Calculated properties

| formula | symmetry | system | functional | remark | result | measured |
|---|---|---|---|---|---|---|
| ordered Ba₀.₅Ca₀.₅TiO₃ | Amm2, No. 38 | no spin | r2SCAN+rVV10 | - | calculated Eg (direct) 3.14 eV | - |
| N₃NpSr | Ibam, No. 72 | - | hybrid DFT (HSE06) | - | calculated Eg (direct) 1.30 eV | - |
| K2CN2 | Cmc21 | - | DFT (r2SCAN) | - | calculated Eg (direct) 3.52 eV | - |
| Rb2CuRhBr6 | P-3m1 | - | r2SCAN+rVV10 | - | calculated Eg (direct) 0.48 eV | - |
| H₂Sr | Fm-3m, No. 225 | - | hybrid DFT (HSE06) | - | calculated Eg (direct) 4.05 eV; calculated Eg (with SOC) 1.79 eV | - |
| NaHF2 | Pnnm | - | hybrid DFT (HSE06) | - | calculated Eg (direct) 9.32 eV; density ρ 2.28 g/cc; decomposition energy ΔEd (compound minus competing phases) -30 meV atom⁻¹ | NaHF2 (R-3m): density 2.14 g/cm³ |
| K6SrO4 | P-43m | - | hybrid DFT (HSE06) | - | calculated Eg (direct) 3.09 eV | - |
| ThHf3O8 | P-42m | - | hybrid DFT (HSE06) | - | calculated Eg (direct) 5.74 eV | - |
| BiHo₂O₃Tb | C2/m, No. 12 | - | DFT (r2SCAN) | 4f levels left out | calculated Eg (direct) 0.91 eV | - |
| BaAuBr | P-3m1 | - | hybrid DFT (HSE06) | - | calculated Eg (direct) 1.06 eV | - |
| A-type O₃Sc₂ | - | - | hybrid DFT (HSE06) | - | calculated Eg (direct) 5.66 eV; density ρ 4.18 g/cc | O3Sc2 (Ia-3): density 3.864 g/cm³ (powder, given as specific gravity); O3Sc2 (cubic, Ia-3): band gap 6.0 eV |
| wurtzite-derived Mg₂N₃Sb | - | - | hybrid DFT (HSE06) | - | calculated Eg (direct) 2.77 eV; density ρ 4.38 g/cc; decomposition energy ΔEd (compound minus competing phases) 43 meV atom⁻¹ | - |
| ClOSc | R-3m, No. 166 | - | hybrid DFT (HSE06) | - | calculated Eg (direct) 5.99 eV | - |
| NiS₂Th | P3m1, No. 156 | - | DFT (r2SCAN) | - | calculated Eg (direct) 1.07 eV | - |
| H₈KN₃ | C222₁, No. 20 | - | hybrid DFT (HSE06) | - | calculated Eg (direct) 4.04 eV | - |
| α-AlCaF₅ | C2/c, No. 15 | - | hybrid DFT (HSE06) | - | calculated Eg (direct) 9.63 eV | - |
| Bi2FeCrO6 | R3 | - | hybrid DFT (HSE06) | - | calculated Eg (direct) 2.65 eV | Bi2FeCrO6 (alloy, R3c): band gap 2.7 eV (film, optical transmission) |
| CaZnNF | P4/nmm | - | hybrid DFT (HSE06) | - | calculated Eg (direct) 2.24 eV; density ρ 4.47 g/cc; decomposition energy ΔEd (compound minus competing phases) 190 meV atom⁻¹ | - |
| ordered Rb₀.₅Na₀.₅NbO₃ | Amm2, No. 38 | - | DFT (r2SCAN) | - | calculated Eg (direct) 2.56 eV | - |
| BaP₂Th | R-3m, No. 166 | - | hybrid DFT (HSE06) | - | calculated Eg (direct) 0.99 eV; density ρ 6.03 g/cc | - |
| hexagonal beta-CCuNS | - | - | hybrid DFT (HSE06) | - | calculated Eg (direct) 3.63 eV | CCuNS (rhombohedral beta-CCuNS, R3m): smallest direct gap 3.84 eV (film, UV-vis absorption) |
| BiCuO₂ | R-3m, No. 166 | - | hybrid DFT (HSE06) | - | calculated Eg (direct) 3.00 eV; calculated Eg (with SOC) 1.30 eV; density ρ 7.36 g/cc; decomposition energy ΔEd (compound minus competing phases) 105 meV atom⁻¹ | - |
| CsCuO | Cmcm, No. 63 | - | hybrid DFT (HSE06) | - | calculated Eg (direct) 2.32 eV | - |
| CdMg₂P₂ | P-3m1, No. 164 | - | DFT (r2SCAN) | - | calculated Eg (direct) 1.76 eV | - |